Calculated properties

With PBE+U, we obtain for SrFe₂Si₂O₈ [P3̄] an a of 5.362 Å and a c-axis lattice parameter of 7.868 Å.

With r²SCAN, we obtain for AlN [F-43m] a Poisson's ratio from the Hill-averaged bulk and shear moduli of 0.243, a calculated Vickers hardness (empirical relation) of 19.82 GPa, a longitudinal sound speed in the polycrystalline material of 10.90 km/s, a transverse acoustic velocity vT in polycrystalline form of 6.357 km/s and a Debye temperature derived from elastic moduli of 959.4 K. In experiments on AlN (P63mc), the Poisson's ratio is 0.24 (ceramic), the Vickers hardness is 1225 kgf/mm² (298 K), the longitudinal speed of sound is 10.92 km/s (single crystal, average of measured single-crystal elastic constants) and the transverse speed of sound is 6.27 km/s (typical polycrystalline ceramic, density 3.23 g/cm3). In experiments on AlN (wurtzite, P63mc), the Debye temperature is 1150 K.

Calculations on NbV₂WSi₈ [Pmmm] (under an applied pressure of 8 GPa) with LDA yield an electronic density of states near the Fermi level (within about 0.4 eV) of 0.329 states/eV per atom.

Calculations on Nb₃Te₄ [P6₃/m] (+1% equibiaxial strain in (0001)) with GGA-PBEsol yield an electronic density of states near the Fermi level (within about 0.4 eV) of 0.431 states/eV per atom.

With PBE+U, we obtain for NaMn₂F₆ [P321] a mean atomic volume of 13.2 A^3/atom.

Calculations on Cr₃Ge₂ [P6̄m2] with PET-OMat-S (machine-learned potential) (remark: without LO-TO splitting) yield an ω_max(Γ) of 327 cm^-1.

Calculations on NaCuB₂Te₄ [I422] with PET-OMat-S (machine-learned potential) (remark: without LO-TO splitting) yield an ω_max(Γ) of 602 cm^-1.

With GGA-PBEsol, we obtain for Zn₄GeSiO₈ [I4̄] (uniaxial strain ∥ [100]: +1.5%) a strain energy per atom of 0.510 meV per atom and a uniaxial normal stress (compression negative) of 1.015 GPa.

Calculations on ordered GeS₀.₂₅Se₀.₇₅ [Cc] with PET-MAD-S 1.6 (machine-learned potential) (remark: doubtful: it includes the strain energy of another functional's geometry) yield a relative energy E_rel (reference: Pm ordering) of -0.857 meV per atom.

With MACE-MPA-0 (machine-learned potential), we obtain for hexagonal YAlO3 [P63/mmc] a mean atomic volume of 12.1 A^3/atom. As measured, YAlO3 (P63/mmc) has a volume of 12.34 Å³/atom (diffraction).

Calculations on Sr₂RuNbO₆ [P4/mmm] (under an applied pressure of 1.5 GPa) with r²SCAN (remark: doubtful) yield a total magnetic moment per atom of 0.10 Bohr magnetons per atom.

With r2SCAN+D3(BJ), we obtain for NaCdSb [Pnma] (+2.4% biaxial strain in the (100) plane) (remark: doubtful: the gap is so narrow that the bands may be crossed or inverted) a calculated electronic band gap of 0.13 eV.

With PBE0, we obtain for ordered Sn₀.₂₅Si₀.₂₅Ge₀.₅ [Cm] ((001) plane strained biaxially by +2%, remaining dimensions unchanged) a calculated minimum direct band gap of 1.168 eV.

Calculations on orthorhombic tridymite (SiO₂) [C222₁] with PBE0@PBE yield a calculated minimum direct band gap of 8.124 eV. In the lab, SiO2 (P42/mnm) shows an optical gap of 8.75 eV (single crystal, 290 K, optical absorption threshold).

Calculations on Na₂AuP [Cmcm] with GW (G₀W₀@PBE) yield a calculated electronic band gap of 0.56 eV.

Calculations on Ba2Li2CS [P-6m2] with GGA-PBEsol yield a calculated electronic band gap of 0.43 eV.